[HSE06] K2PtC2 in P-3m1: density = 4.078 g/cm3, mean nearest-neighbor separation = 2.114 Å, unit cell dimension a = 5.178 Å, lattice parameter c = 5.213 Å, mean K-site bond distance (CN = 9) = 3.281 Å [measured: a = 5.094, c = 5.227 Å (4 K, neutron powder diffraction)]
[r²SCAN] V2Ni2GeSi in P4mm, tetragonal: density = 7.087 g/cm3, mean nearest-neighbor separation = 2.351 Å, unit cell dimension a = 3.454 Å, lattice parameter c = 6.283 Å, mean V-site bond distance (CN = 13) = 2.773 Å
[r²SCAN] RuRh2Pd in P4/mmm: density = 12.29 g/cm3, mean nearest-neighbor separation = 2.654 Å, unit cell dimension a = 2.692 Å, lattice parameter c = 7.702 Å, mean Pd-site bond distance (CN = 12) = 2.748 Å
[r²SCAN] BeCd2S2Se in Imm2, orthorhombic: density = 4.673 g/cm3, mean nearest-neighbor separation = 2.380 Å, unit cell dimension a = 3.877 Å, lattice parameter b = 3.936 Å, lattice parameter c = 17.56 Å, mean Be-site bond distance (CN = 4) = 2.252 Å
[r²SCAN] ZrSn3O8 in Pmmm, orthorhombic: density = 6.442 g/cm3, mean nearest-neighbor separation = 2.071 Å, unit cell dimension a = 3.215 Å, lattice parameter b = 6.774 Å, lattice parameter c = 6.810 Å
[HSE06] RbPN2 in Fd-3m, cubic: density = 4.594 g/cm3, mean nearest-neighbor separation = 1.989 Å, unit cell dimension a = 7.475 Å, mean Rb-site bond distance (CN = 20) = 3.154 Å
[HSE06] CsK2Co3Se6 in C2/m, monoclinic: density = 5.391 g/cm3, mean nearest-neighbor separation = 2.638 Å, unit cell dimension a = 6.384 Å, lattice parameter b = 11.06 Å, lattice parameter c = 7.816 Å, conventional-cell β = 105.8 degrees
[r²SCAN] CaCu in R-3m, rhombohedral: density = 3.244 g/cm3, mean nearest-neighbor separation = 2.710 Å, unit cell dimension a = 4.138 Å, lattice parameter c = 21.46 Å, mean Ca-site bond distance (CN = 6) = 3.037 Å [measured: CaCu (α, Pnma): density = 3.52 g/cm³ (X-ray diffraction)]
[HSE06] MnGaP2O8 in C2, monoclinic: density = 3.052 g/cm3, mean nearest-neighbor separation = 1.582 Å, unit cell dimension a = 6.064 Å, lattice parameter b = 7.629 Å, lattice parameter c = 7.405 Å, conventional-cell β = 92.17 degrees
[r²SCAN] VWAgPt in Pmmm, orthorhombic: density = 14.81 g/cm3, mean nearest-neighbor separation = 2.693 Å, unit cell dimension a = 3.746 Å, lattice parameter b = 3.871 Å, lattice parameter c = 4.156 Å, mean Ag-site bond distance (CN = 12) = 2.777 Å
[r²SCAN] GeSi6C in P-42m, tetragonal: density = 3.003 g/cm3, mean nearest-neighbor separation = 2.136 Å, unit cell dimension a = 5.198 Å, lattice parameter c = 5.181 Å, mean Ge-site bond distance (CN = 4) = 2.354 Å
[r²SCAN] Mn2Co3Tl in Cmmm, orthorhombic: density = 10.05 g/cm3, mean nearest-neighbor separation = 2.532 Å, unit cell dimension a = 4.177 Å, lattice parameter b = 12.43 Å, lattice parameter c = 3.126 Å, mean Tl-site bond distance (CN = 14) = 2.802 Å
[r²SCAN] Ba4Pt4ZnCd3 in Imm2: density = 8.524 g/cm3, mean nearest-neighbor separation = 2.913 Å, unit cell dimension a = 4.610 Å, lattice parameter b = 17.88 Å, lattice parameter c = 8.189 Å, average distance between Zn and its 3 nearest neighbours = 2.595 Å
[r²SCAN] FeRhCoSi in F-43m, cubic: density = 8.388 g/cm3, mean nearest-neighbor separation = 2.509 Å, unit cell dimension a = 5.795 Å, mean Fe-site bond distance (CN = 8) = 2.509 Å
[r²SCAN] HfIr in P4/mmm: density = 17.83 g/cm3, mean nearest-neighbor separation = 2.838 Å, unit cell dimension a = 3.083 Å, lattice parameter c = 3.633 Å, mean Hf-site bond distance (CN = 12) = 2.919 Å
[r²SCAN] Mo2Co3Ag in P-6m2, hexagonal: density = 9.716 g/cm3, mean nearest-neighbor separation = 2.611 Å, unit cell dimension a = 2.698 Å, lattice parameter c = 12.91 Å, mean Ag-site bond distance (CN = 12) = 2.730 Å